Calculated properties

UCsSbO₆ (#74) by DFT (r2SCAN) => V/N 17 Å^3/atom
CrSb (#129) by DFT (r2SCAN) => maximum local moment m_max 3.40 μB, magnetisation μ0M 0.00 T, magnitude of the spin polarisation P at the Fermi energy 0.0 %, magnetic energy difference ΔE = E_other − EFM (lowest-energy other order) -8 meV per magnetic atom; vs expt.: CrSb (B8_1 (NiAs type), P63/mmc): ordered moment = 2.7 μB (for Cr, given as 2S, below Neel point, neutron diffraction)
Pa₂RbCsSe₆ (#38) by r²SCANh => V/N 33 Å^3/atom
Sn₄Ge₃As₂Te₇ (#8) by r²SCAN+rVV10 => V/N 29 Å^3/atom
PtSrSi (#198) by DFT (r2SCAN) => ΔHf -1.1 eV per atom
ZrLi₂S₃ (#12) by DFT (r2SCAN) => first-step mass loss due to S release 8.0 %
Li₈Sb₂O₁₀ (#7) by DFT (r2SCAN) => magnetization M 0.0 Bohr magnetons per atom
Fe₃P (#82) by DFT (PBE) => maximum local moment m_max 2.21 μB, magnetisation μ0M 1.47 T, magnitude of the spin polarisation P at the Fermi energy 32 %, magnetic energy difference ΔE = E_other − EFM (lowest-energy other order) 49 meV per magnetic atom; vs expt.: ordered moment = 1.83 μB (for Fe, neutron diffraction), saturation magnetisation = 1.19 T (tetragonal, 293 K)
NiFeVO4 (Imma) by DFT (r2SCAN) => volumetric mass density 5.33 g/cc, cohesive energy per atom 5.55 eV per atom
ScICl (#12) by r²SCAN+rVV10 => calculated minimum vertical gap between the valence and conduction bands 0.45 eV
Ti2FeCu2 (I4/mmm) by DFT (r2SCAN) => ΔHf -0.2 eV per atom
MoOF2 (P2/m) by r²SCAN+U => ΔHf -2.4 eV per atom
Ca2TaVO6 (P21/c) by DFT (PBE) => V/N 12 Å^3/atom
ReWB₄ (#187) by DFT (PBE) => V/N 9 Å^3/atom
TlYS2 (R-3m) by DFT (r2SCAN) => volumetric mass density 5.66 g/cc, cohesive energy per atom 4.76 eV per atom
α-PbCl2-type MnF₂ by DFT (HSE06) => HSE06 starting-point band gap for G0W0 5.38 eV
KCd2AlS4 (I-42m) by r²SCAN+rVV10 => V/N 24 Å^3/atom
CsPb2Br5 (P21/c) by r²SCAN+rVV10 => volumetric mass density 5.93 g/cc, ΔE vs. competing phases 8 meV per atom, cohesive energy per atom 3.14 eV per atom
LiTlZn2Se4 (I-42m) by hybrid DFT (HSE06) => calculated band gap Eg 1.8 eV
FeMg₆O₈ (#225) by r²SCAN+U => magnetization M 0.0 Bohr magnetons per atom
LiBr·H2O (Pmma) by DFT (PBE) => magnetization M 0.0 Bohr magnetons per atom
OsSiSe (#31), NM calculation by DFT (r2SCAN) => V/N 17 Å^3/atom
CuMo3S3 (P63/mmc) by DFT (r2SCAN) => volumetric mass density 5.08 g/cc, ΔE vs. competing phases 94 meV per atom, cohesive energy per atom 4.77 eV per atom
CoLiN (#62) by hybrid DFT (HSE06) => calculated band gap Eg 1.1 eV